DFT results

HSE06 run on orthorhombic Au₂B [No. 58], on the lattice of Pt2B finished: lowest optical phonon at the zone centre (negative if imaginary) = -54.44 cm⁻¹
r²SCAN run on trigonal Mg₃Cd₃Se₂Te₄ [No. 156], -1% biaxial strain in the (0001) plane finished: energy relative to the unstrained cell = 1.463 meV/atom, mean in-plane stress, positive in tension = -0.742 GPa
r²SCAN run on GaAl3AsSb3 [P3m1], +2.4% uniaxial strain along [0001], other dimensions held finished: mean distance to the nearest neighbour = 2.612 Å, shortest distance from Al to its first shell of neighbours = 2.512 Å, longest distance from Al to its first shell of neighbours = 2.721 Å
PET-OMat-S+D3(BJ) (machine-learned potential) run on In3GaSe2S2 [R3m] finished: volume = 26 Å³/atom
r²SCAN run on trigonal HfMn₂S₆ [No. 164] (remark: doubtful: it includes the strain energy of another functional's geometry) finished: energy of formation = -1.1 eV/atom
HSEsol run on PtPdAgMg [Pmmm] finished: volume = 15 Å³/atom
evGW0@r2SCAN run on rhombohedral CsBrF₂ [No. 166] finished: calculated smallest direct gap = 7.581 eV
GGA-PBEsol run on monoclinic Ta₂CrMn₂Co [No. 12] finished: volume = 13 Å³/atom
r²SCAN run on tetragonal CaNi₂GaSi [No. 107] finished: density = 5.336 g/cm³, mean distance to the nearest neighbour = 2.456 Å, lattice constant a = 4.008 Å, lattice constant c = 9.892 Å, mean distance from the Ni site to its 4 nearest neighbours = 2.320 Å
r2SCAN+D3(BJ) run on TaPt2SSe5 [P3m1], at 3 GPa (remark: without LO-TO splitting) finished: top optical phonon = 334 cm-1
mBEEF run on orthorhombic Sn₂HfSiO₈ [No. 44] finished: calculated band gap = 2.8 eV
TASK run on CdHgZn2Te4 [Cm] finished: hole mass (harmonic mean over directions) = 0.281 m_e
r2SCAN+rVV10 run on monoclinic Zn₄Se₂STe [No. 6] (remark: doubtful) finished: hole mass (harmonic mean over directions) = 0.381 m_e
PET-MAD-S 1.6 (machine-learned potential) run on rhombohedral Hg₅S₃Se₂ [No. 160] finished: elastic constant C44 = 10.94 GPa, Poisson's ratio (Hill average) = 0.379, longitudinal speed of sound in a polycrystal = 2.994 km/s, transverse speed of sound in a polycrystal = 1.320 km/s, elastic Debye temperature = 146.9 K
r²SCAN run on emplectite (CuBiS₂), -1.6% uniaxial strain along [001] finished: longest distance from Bi to its first shell of neighbours = 2.678 Å, mean transverse strain = 0.550 %
r²SCAN run on orthorhombic GaSbNAs [No. 31] finished: energy of formation = 0.2 eV/atom
GGA-PBEsol run on CuAl7 [Cmmm] finished: calculated band gap = 0.0 eV
PET-OMat-S (machine-learned potential) run on trigonal SnGe [No. 156] finished: lowest optical phonon at the zone centre (negative if imaginary) = 32.94 cm⁻¹
HSE06 run on β-beryllium oxide finished: calculated band gap = 9.1 eV; vs lab value: BeO (wurtzite, P63mc): band gap = 10.6 eV
HSE06 run on tetragonal NaMgBiO₄ [No. 82], at 20 GPa finished: lowest optical phonon at the zone centre (negative if imaginary) = 89.76 cm⁻¹
r²SCAN run on chalcopyrite cadmium germanium arsenide finished: highest zone-centre vibration of the computed cell = 261.8 cm⁻¹
GGA-PBEsol run on SrCa3Te3S [Amm2] finished: energy of formation = -1.8 eV/atom
r²SCAN run on half-Heusler TiPtGe [No. 216], at 5 GPa finished: volume = 17 Å³/atom
HSE06 run on tetragonal Ag₂CdVTe₄ [No. 121] finished: density of states within about 0.2 eV of the Fermi level = 0.289 states/eV per atom, spin polarisation near the Fermi level = 61.79 %, largest spin moment on one atom = 2.010 μB